Simulation summary

compound, space group, system, method, remark, result, experiment
tetragonal Ba2ZnTe2F2, P-4m2, -, DFT-PBEsol, -, frequency of the lowest Γ-point optical mode (negative values denote imaginary frequencies) 60.19 cm-1, -
ScSbO4, Cmmm, -, vdW-DF-cx, -, harmonic mean of the directional hole effective masses 1.635 m_0, -
tetragonal CaCrMnP2, I-4m2, "biaxial ε_∥ = -3%, (100) plane", DFT-PBEsol, -, frequency of the lowest Γ-point optical mode (negative values denote imaginary frequencies) 210.9 cm-1, -
β-molybdenum monoboride, -, -, PET-MAD-S 1.6 (machine-learned potential), -, frequency of the lowest Γ-point optical mode (negative values denote imaginary frequencies) 197.7 cm-1, -
cubic platinum (Pt), Fm-3m, -, DFT-PBEsol, -, resistivity ρ at 300 K 7.7 μΩ-cm, resistivity = 10.6 μΩ cm (wire)
triclinic HfTiZr2S2Se6, P1, -, HISS, -, theoretical VBM–CBM gap 1.22 eV, -
trigonal CaLa2Te3, P-3m1, -, PET-OMat-S (machine-learned potential), -, formation energy -1.61 eV per atom, -
orthorhombic Nb2AsP, Imm2, -, HISS, -, theoretical VBM–CBM gap 0.00 eV, -
rhombohedral Zn2GaBiO6, R3, -, SevenNet-0 (machine-learned potential), without LO-TO splitting, highest optical phonon frequency at Γ 535 cm-1, -
Ta2VC3, P4/mmm, -, DFT (LDA), -, density of states N(E) averaged over approximately E_F ± 0.4 eV 0.445 states/eV per atom, -
cubic CsK3AuCl3, Pm-3m, -, DFT (LDA), -, volume per atom 32.5 A^3/atom, -
tetragonal Ta2MoSi2, P4/mbm, -, DFT (r2SCAN), -, phonon-limited basal-plane resistivity at 300 K 39.24 μΩ-cm; c-axis resistivity due to electron-phonon scattering at 300 K 52.43 μΩ-cm; total EPC strength λ 0.581; electron MFP at 300 K 3.725 nm, -
orthorhombic GaAlTe3, Cmc21, -, rVV10, -, CBM effective mass 0.24 m_0, -
tetragonal NaMg2AlS4, I-42m, "biaxial ε_∥ = -2.4%, (100) plane", r2SCAN+D3(BJ), -, volume per atom 21.7 A^3/atom, -
cubic sodium thioantimonate (Na3SbS4), P-43m, -, optB88-vdW, -, volume per atom 29.3 A^3/atom, Na3SbS4 (P-421c): volume = 23.39 Å³/atom (diffraction)
cubic Ta3Nb, Fm-3m, -, DFT-PBEsol, -, frequency of the lowest Γ-point optical mode (negative values denote imaginary frequencies) 126.2 cm-1; total EPC strength λ 1.014; electron MFP at 300 K 3.382 nm, -
Sc2Ru3Sn, Cmmm, -, WC, -, theoretical VBM–CBM gap 0.00 eV, -
trigonal Mg2Al2S3Te2, P-3m1, "biaxial ε_∥ = -0.8%, (0001) plane", HSE06+D3, -, "theoretical direct gap E_g,dir 3.742 eV; ΔE vs. the undeformed cell 1.186 meV per atom; mean biaxial stress (tension positive) -0.969 GPa", -
cooperite (platinum(II) sulfide), -, "biaxial ε_∥ = -1.6%, (110) plane", GFN1-xTB (tight binding), doubtful: it relaxed to a cell whose proportions differ from the given one's by over 8%, theoretical VBM–CBM gap 0.00 eV, unstrained PtS (P42/mmc): band gap = 0.64 eV (thermal gap)
Rb2NaIrF6, Fm-3m, -, DFT-PBEsol, -, frequency of the lowest Γ-point optical mode (negative values denote imaginary frequencies) 54.27 cm-1, -
hexagonal Zr4AsN2S, P-6m2, -, MACE-MPA-0 (machine-learned potential), -, G_VRH 82.30 GPa; E_VRH 208.6 GPa; C11 235.3 GPa; C12 89.80 GPa; C13 108.5 GPa; C33 268.8 GPa, -
rhombohedral PZO (PbZrO3), R-3, -, DFT (LDA), -, "theoretical direct gap E_g,dir 3.533 eV", -
zinc blende germanium carbide, -, -, GFN1-xTB (tight binding), -, volume per atom 12.4 A^3/atom, -
rhombohedral Mg2Zn3S3Te2, R3m, uniaxial strain ∥ [1-100]: -1%, hybrid DFT (HSE06), -, theoretical VBM–CBM gap 1.52 eV, -
trigonal Pt3Cd2Cu, P-3m1, -, DFT-PBEsol, -, density of states N(E) averaged over approximately E_F ± 0.2 eV 0.543 states/eV per atom; G_VRH 53.01 GPa; E_VRH 145.1 GPa; C11 261.8 GPa; C12 128.1 GPa; C13 149.9 GPa, -
tetragonal HfTiMnCo, P4mm, -, r2SCAN+rVV10, -, theoretical VBM–CBM gap 0.00 eV, -
tetragonal NaLi3S2, P-4m2, -, DFT (r2SCAN), -, formation energy -1.43 eV per atom, -
rhombohedral Ir4As4Te3Se, R3, -, TPSS, -, harmonic mean of the directional hole effective masses 0.334 m_0, -
rhombohedral Mg2AlNbO6, R3, -, MACE-MPA-0 (machine-learned potential), -, formation energy -2.89 eV per atom, -
tetragonal Hf2GaSb3, P-4m2, pressurized to 3 GPa, SevenNet-0 (machine-learned potential), -, frequency of the lowest Γ-point optical mode (negative values denote imaginary frequencies) 53.58 cm-1, -
monoclinic Ag2CdSiSSe3, Cm, -, HSE12, -, Debye temperature from elastic wave velocities 209.5 K, -
monoclinic MgNbVO2F8, Cm, uniaxial strain ∥ [100]: +3.6%, r2SCAN+rVV10, -, ΔE vs. the undeformed cell 2.659 meV per atom; tension-positive uniaxial stress 1.613 GPa, -